Relaxed structures from a DFT study of interstitial Cr in AlN (P63mc)

They can include metastable forms and reference structures, such as a clean host or a free molecule. Learned potentials proposed many of the starting structures, and made any amorphous part.

A periodic cell (Al32CrN32, charge -1, atomic moments summing to 0.6 μB), relaxed in r2SCAN with forces of up to 0.22 eV/Å left:
65
Lattice="7.7677 2.6908 -4.9791 -1.5535 8.0724 -4.9791 7.7677 2.6908 4.9791" pbc="T T T"
Cr 6.238 10.766 -9.028
N 4.542 9.818 -8.092
N 7.907 9.803 -8.102
Al 3.08 8.956 -7.435
Al 6.221 9.035 -7.437
N 7.782 6.403 -5.615
N 10.789 11.611 -5.614
N 4.708 6.278 -5.548
N 3.103 8.965 -5.527
N 6.206 9.003 -5.541
N 9.335 8.977 -5.546
Al 7.776 4.684 -5.03
Al 3.165 7.168 -4.962
Al 6.224 7.225 -4.954
Al 9.35 7.201 -4.964
Al 4.655 9.888 -4.954
Al 7.771 9.881 -4.97
Al 10.881 9.854 -4.964
Al 12.275 12.474 -5.03
Al 4.689 4.486 -4.93
N 1.607 4.479 -3.073
N 10.858 4.489 -3.052
N 7.765 4.638 -3.113
N 3.154 7.158 -3.073
N 6.227 7.22 -3.05
N 9.347 7.186 -3.074
N 7.782 9.874 -3.055
N 10.894 9.864 -3.074
N 13.985 9.903 -3.053
N 4.693 4.483 -3.038
N 12.439 7.186 -3.04
N 4.652 9.88 -3.042
Al 0.017 3.644 -2.518
Al 3.143 3.579 -2.463
Al 9.282 3.575 -2.458
Al 1.608 6.265 -2.469
Al 4.701 6.277 -2.463
Al 7.781 6.334 -2.456
Al 10.887 6.276 -2.468
Al 3.081 8.952 -2.518
Al 6.216 8.999 -2.458
Al 9.357 8.966 -2.519
Al 12.452 8.985 -2.469
Al 6.266 3.575 -2.447
N 3.12 3.592 -0.562
N 6.216 3.604 -0.551
N 9.303 3.603 -0.561
N 4.677 6.29 -0.562
N 10.914 6.263 -0.568
N 9.442 8.917 -0.64
N 1.545 0.896 -0.54
N 7.784 6.31 -0.547
N 14.011 6.278 -0.536
N 6.225 9.002 -0.541
Al 7.954 9.775 -0.06
Al 3.101 1.798 0.043
Al 4.67 4.496 0.035
Al 7.762 4.504 0.025
Al 10.851 4.477 0.026
Al 6.221 7.203 0.042
Al 9.372 7.155 0.017
N 7.766 4.51 1.937
N 10.857 4.476 1.931
Al 6.223 3.599 2.527
Al 9.31 3.595 2.522

A periodic cell (Al32CrN32, charge -2), relaxed in HSE06 with forces of up to 0.12 eV/Å left:
65
Lattice="7.7677 2.6908 -4.9791 -1.5535 8.0724 -4.9791 7.7677 2.6908 4.9791" pbc="T T T"
Cr 6.888 10.289 -8.426
N 4.657 9.863 -8.016
Al 3.109 8.975 -7.44
Al 6.085 8.77 -7.165
N 7.754 6.234 -5.502
N 4.653 6.29 -5.511
N 3.085 8.993 -5.535
N 9.306 8.987 -5.514
N 10.841 11.719 -5.548
N 6.115 8.895 -5.307
Al 7.717 9.921 -5.094
Al 3.095 7.193 -4.966
Al 9.317 7.161 -5.018
Al 10.884 9.915 -5.015
Al 12.423 12.61 -4.977
Al 7.776 4.407 -4.93
Al 4.612 4.515 -4.911
Al 6.208 7.085 -4.87
Al 4.591 9.908 -4.913
N 0.238 6.211 -3.965
N 3.08 7.19 -3.052
N 9.298 7.156 -3.131
N 4.588 9.922 -3.059
N 7.75 9.884 -3.06
N 10.921 9.923 -3.148
N 4.691 4.49 -3.01
N 7.809 4.475 -3.011
N 10.914 4.613 -3.012
N 6.206 7.128 -3.019
N 12.384 7.206 -3.034
N 13.919 9.77 -2.963
N 1.601 4.408 -2.888
Al 9.383 8.965 -2.707
Al 6.134 8.964 -2.616
Al 1.355 6.386 -2.513
Al 3.07 8.994 -2.456
Al 0 3.581 -2.41
Al 3.147 3.588 -2.403
Al 6.252 3.588 -2.417
Al 4.637 6.286 -2.422
Al 7.779 6.285 -2.431
Al 10.837 6.363 -2.397
Al 12.369 8.953 -2.43
Al 9.469 3.716 -2.227
N 9.543 8.969 -0.902
N 6.1 9.014 -0.761
N 1.575 0.917 -0.676
N 13.916 6.331 -0.565
Al 7.874 9.763 -0.602
N 3.141 3.587 -0.523
N 6.211 3.623 -0.527
N 4.685 6.327 -0.539
N 7.752 6.349 -0.538
N 10.811 6.37 -0.497
N 9.328 3.731 -0.355
Al 3.074 1.794 0.066
Al 4.651 4.538 0.056
Al 7.734 4.583 0.07
Al 10.897 4.602 0.098
Al 6.277 7.34 0.111
Al 9.171 7.425 0.191
N 7.712 4.502 1.946
N 10.92 4.51 1.959
Al 9.316 3.652 2.409
Al 6.162 3.624 2.534

A periodic cell (Al32CrN32, charge -2, net moment 4 μB), relaxed in DD-RSH-CAM with forces of up to 0.18 eV/Å left:
65
Lattice="7.7677 2.6908 -4.9791 -1.5535 8.0724 -4.9791 7.7677 2.6908 4.9791" pbc="T T T"
N 4.644 9.86 -8.049
Al 6.207 8.893 -7.459
Al 3.123 8.953 -7.414
N 4.684 6.267 -5.559
N 7.754 6.372 -5.64
N 6.23 8.982 -5.551
N 3.112 8.945 -5.538
N 10.891 11.675 -5.488
N 9.366 8.886 -5.419
Al 7.621 4.603 -5.184
Al 3.125 7.148 -4.975
Al 6.213 7.189 -4.959
Al 4.654 9.868 -4.969
Al 7.825 9.87 -4.95
Al 10.879 9.864 -4.96
Al 12.439 12.566 -4.987
Al 4.654 4.491 -4.932
Al 9.321 7.127 -4.938
Cr 8.375 3.061 -3.49
N -0.057 6.639 -3.44
N 7.359 4.717 -3.341
N 10.988 4.581 -3.067
N 3.164 7.138 -3.12
N 6.187 7.213 -3.084
N 12.379 7.194 -3.076
N 13.898 9.805 -3.083
N 4.631 9.864 -3.096
N 10.884 9.871 -3.066
N 1.572 4.477 -3.043
N 4.587 4.468 -3.037
N 9.3 7.122 -3.05
N 7.762 9.835 -3.021
Al 9.345 8.928 -2.557
Al -0.012 3.655 -2.53
Al 4.663 6.266 -2.496
Al 7.722 6.272 -2.492
Al 12.402 8.943 -2.467
Al 6.16 8.972 -2.543
Al 3.066 3.615 -2.407
Al 6.156 3.624 -2.444
Al 10.866 6.285 -2.443
Al 1.485 6.494 -2.407
Al 3.068 8.901 -2.446
Al 9.901 3.476 -1.896
N 13.897 6.259 -0.658
N 6.135 8.929 -0.696
N 9.409 8.918 -0.692
N 1.503 0.879 -0.592
N 4.656 6.268 -0.594
N 7.756 6.291 -0.569
N 3.097 3.56 -0.537
N 6.199 3.606 -0.543
N 10.879 6.284 -0.536
Al 7.79 9.683 -0.232
N 9.408 3.697 -0.099
Al 3.085 1.767 0.045
Al 4.623 4.49 0.025
Al 6.187 7.186 0.007
Al 7.763 4.509 0.055
Al 9.322 7.191 0.062
Al 10.983 4.566 0.225
N 7.698 4.511 1.972
N 10.921 4.51 2.07
Al 9.304 3.599 2.435
Al 6.141 3.571 2.457

A periodic cell (Al32CrN32, charge -4), relaxed in DD-RSH-CAM with forces of up to 0.14 eV/Å left:
65
Lattice="7.7677 2.6908 -4.9791 -1.5535 8.0724 -4.9791 7.7677 2.6908 4.9791" pbc="T T T"
Cr 6.208 10.36 -8.438
Al 3.121 8.966 -7.339
Al 6.242 8.651 -7.134
N 4.695 9.848 -7.127
N 7.787 9.826 -7.144
N 10.875 11.707 -5.669
N 7.848 6.15 -5.476
N 4.568 6.255 -5.505
N 2.981 8.908 -5.454
N 9.513 8.887 -5.434
Al 12.608 12.637 -5.338
N 6.238 8.799 -5.201
Al 4.604 9.886 -5.184
Al 7.86 9.871 -5.197
Al 7.778 4.182 -4.998
Al 6.233 6.957 -4.958
Al 9.347 7.116 -4.914
Al 3.025 7.155 -4.934
Al 10.962 9.957 -4.933
N 4.564 9.926 -3.26
N 7.879 9.909 -3.273
N 10.828 4.509 -3.076
N 6.211 7.011 -3.138
N 12.301 7.203 -3.114
N 1.555 4.477 -3.03
N 4.648 4.5 -3.042
N 3.082 7.15 -3.046
N 9.291 7.156 -3.035
Al 6.221 8.951 -3.034
N 10.913 9.909 -3.038
N 7.771 4.441 -2.915
N 14 9.625 -2.794
Al 3.104 8.99 -2.581
Al 9.319 8.99 -2.552
Al 3.122 3.585 -2.464
Al 10.836 6.287 -2.457
Al 0.05 3.467 -2.375
Al 4.678 6.318 -2.423
Al 7.732 6.273 -2.417
Al 12.385 8.91 -2.404
Al 6.145 3.642 -2.305
Al 9.389 3.62 -2.306
Al 1.59 6.242 -2.333
N 6.21 8.958 -1.226
N 1.64 1.022 -0.905
N 13.864 6.43 -0.87
N 9.294 8.993 -0.654
N 3.148 3.591 -0.578
N 10.841 6.337 -0.565
N 4.718 6.397 -0.539
N 7.726 6.413 -0.529
N 6.185 3.768 -0.445
N 9.352 3.761 -0.446
Al 7.583 9.948 -0.363
Al 3.042 1.782 -0.012
Al 4.622 4.615 0.026
Al 7.756 4.632 0.011
Al 10.96 4.557 -0.002
Al 12.423 7.164 0.003
Al 9.267 7.254 0.029
Al 6.228 7.602 0.134
N 7.795 4.483 1.842
N 11.008 4.534 1.852
Al 6.169 3.642 2.283
Al 9.388 3.61 2.257

A periodic cell (Al32CrN32, charge +6), relaxed in DD-RSH-CAM with forces of up to 0.17 eV/Å left:
65
Lattice="7.7677 2.6908 -4.9791 -1.5535 8.0724 -4.9791 7.7677 2.6908 4.9791" pbc="T T T"
Cr 6.193 10.619 -9.037
N 4.759 9.9 -7.861
N 7.628 9.9 -7.861
Al 3.07 8.943 -7.377
Al 6.191 8.751 -7.225
Al 12.303 12.5 -5.818
N 7.732 6.389 -5.609
N 10.775 11.614 -5.624
N 4.677 6.24 -5.541
N 3.09 8.945 -5.495
N 9.296 9.005 -5.512
N 6.179 8.984 -5.378
Al 7.754 4.689 -5.098
Al 3.116 7.118 -4.971
Al 9.252 7.231 -4.996
Al 10.887 9.879 -4.96
Al 4.654 4.465 -4.938
Al 6.167 7.14 -4.914
Al 4.591 9.879 -4.878
Al 7.776 9.884 -4.887
N 7.737 4.38 -3.12
N 1.521 4.516 -3.072
N 10.826 4.494 -3.075
N 3.051 7.129 -3.089
N 9.341 7.106 -3.123
N 13.963 9.839 -3.065
N 10.927 9.907 -3.077
N 4.616 4.498 -3.025
N 6.201 7.115 -3.044
N 12.41 7.176 -3.043
N 4.609 9.855 -2.865
N 7.801 9.856 -2.877
Al 3.06 3.618 -2.609
Al 2.952 8.876 -2.558
Al 6.206 8.883 -2.618
Al 9.48 8.883 -2.583
Al 7.769 6.27 -2.475
Al 12.427 8.955 -2.455
Al 1.562 6.258 -2.421
Al 4.611 6.286 -2.447
Al 10.891 6.264 -2.447
Al 6.108 3.722 -2.339
Al 9.356 3.727 -2.333
Al 7.875 9.784 -0.846
N 9.406 8.893 -0.677
N 4.654 6.295 -0.568
N 7.758 6.278 -0.594
N 1.446 0.838 -0.518
N 3.085 3.556 -0.477
N 6.194 3.583 -0.494
N 9.301 3.59 -0.485
N 14.063 6.236 -0.502
N 10.889 6.252 -0.545
N 6.203 9.027 -0.539
Al 3.066 1.708 0.046
Al 7.75 4.516 0.045
Al 10.887 4.487 0.045
Al 6.202 7.176 0.029
Al 9.32 7.156 -0.007
Al 4.665 4.539 0.059
N 7.757 4.52 1.935
N 10.884 4.499 1.976
Al 6.211 3.682 2.462
Al 9.296 3.675 2.458
Al 7.755 6.316 2.463

A periodic cell (Al32CrN32, charge -3, net moment 3 μB), relaxed in DD-RSH-CAM with forces of up to 0.20 eV/Å left:
65
Lattice="7.7677 2.6908 -4.9791 -1.5535 8.0724 -4.9791 7.7677 2.6908 4.9791" pbc="T T T"
N 4.603 9.837 -8.011
Al 3.112 8.945 -7.401
Al 6.237 9.021 -7.429
N 4.658 6.27 -5.559
N 7.752 6.342 -5.642
N 3.089 8.941 -5.521
N 6.21 8.957 -5.503
N 10.937 11.703 -5.473
N 9.357 8.884 -5.427
Al 7.595 4.548 -5.18
Al 3.106 7.147 -4.967
Al 6.206 7.161 -4.971
Al 4.638 9.861 -4.97
Al 7.802 9.863 -4.958
Al 10.88 9.886 -4.963
Al 4.643 4.499 -4.924
Al 9.309 7.117 -4.944
Al 12.544 12.632 -4.935
Cr 8.484 3.086 -3.537
N -0.032 6.591 -3.502
N 7.415 4.709 -3.341
N 3.175 7.131 -3.108
N 9.291 7.126 -3.056
N 6.183 7.193 -3.103
N 12.355 7.209 -3.085
N 13.898 9.844 -3.053
N 4.612 9.868 -3.105
N 10.867 9.87 -3.069
N 4.627 4.45 -3.024
N 1.584 4.46 -3.039
N 10.956 4.576 -3.041
N 7.752 9.833 -3.027
Al 9.338 8.927 -2.563
Al 6.143 8.957 -2.572
Al -0.02 3.663 -2.527
Al 4.679 6.25 -2.485
Al 7.714 6.274 -2.499
Al 12.399 8.964 -2.47
Al 3.089 3.61 -2.404
Al 6.257 3.58 -2.438
Al 10.852 6.292 -2.436
Al 1.484 6.48 -2.424
Al 3.064 8.905 -2.422
Al 9.867 3.438 -1.863
N 6.128 8.885 -0.751
N 13.837 6.294 -0.707
N 9.402 8.92 -0.708
N 1.516 0.88 -0.612
N 4.654 6.272 -0.585
N 7.752 6.285 -0.573
N 3.096 3.56 -0.533
N 6.193 3.605 -0.523
N 10.865 6.295 -0.526
Al 7.75 9.684 -0.283
N 9.425 3.706 -0.068
Al 4.62 4.499 0.022
Al 6.201 7.209 0.038
Al 3.074 1.767 0.056
Al 7.762 4.504 0.052
Al 9.307 7.197 0.064
Al 11.015 4.572 0.223
N 7.691 4.513 1.963
N 10.924 4.512 2.071
Al 6.12 3.582 2.435
Al 9.304 3.607 2.413

A periodic cell (Al32CrN32, charge +2, net moment 2 μB), relaxed in HSE06 with forces of up to 0.15 eV/Å left:
65
Lattice="7.7677 2.6908 -4.9791 -1.5535 8.0724 -4.9791 7.7677 2.6908 4.9791" pbc="T T T"
Cr 6.224 10.763 -9.151
N 4.658 9.87 -8.083
N 7.737 9.888 -8.079
Al 3.1 8.959 -7.452
Al 6.195 8.905 -7.395
N 4.71 6.259 -5.556
N 7.767 6.414 -5.612
N 3.109 8.961 -5.554
N 9.297 8.982 -5.57
N 10.745 11.587 -5.615
N 6.192 8.993 -5.528
Al 7.792 4.71 -5.112
Al 12.22 12.426 -5.106
Al 3.166 7.158 -4.982
Al 9.341 7.21 -4.976
Al 10.853 9.83 -4.974
Al 4.672 4.476 -4.945
Al 6.203 7.212 -4.943
Al 4.641 9.879 -4.938
Al 7.757 9.87 -4.946
N 1.56 4.501 -3.095
N 4.648 4.494 -3.058
N 7.766 4.467 -3.103
N 10.877 4.495 -3.078
N 3.098 7.162 -3.093
N 9.328 7.152 -3.084
N 10.894 9.868 -3.083
N 13.975 9.865 -3.078
N 6.217 7.183 -3.046
N 12.444 7.168 -3.047
N 4.651 9.861 -3.024
N 7.782 9.858 -3.033
Al 3.099 3.595 -2.473
Al 1.551 6.28 -2.49
Al 4.652 6.284 -2.474
Al 7.772 6.281 -2.476
Al 10.891 6.278 -2.476
Al 3.075 8.943 -2.531
Al 9.364 8.941 -2.531
Al 6.218 8.976 -2.475
Al 12.438 8.958 -2.477
Al 6.153 3.615 -2.424
Al 9.382 3.638 -2.404
N 3.102 3.595 -0.578
N 6.203 3.593 -0.55
N 10.91 6.247 -0.575
N 4.655 6.285 -0.579
N 7.771 6.285 -0.577
N 9.437 8.904 -0.64
N 1.527 0.883 -0.545
N 9.287 3.594 -0.544
N 14.045 6.237 -0.515
N 6.208 9.023 -0.53
Al 7.964 9.771 -0.138
Al 3.116 1.808 0.015
Al 4.651 4.494 0.03
Al 7.743 4.499 0.038
Al 10.833 4.478 0.039
Al 9.361 7.136 -0.004
Al 6.205 7.174 0.016
N 10.87 4.482 1.932
N 7.767 4.5 1.951
Al 6.223 3.584 2.511
Al 9.319 3.584 2.495
Al 7.774 6.322 2.45
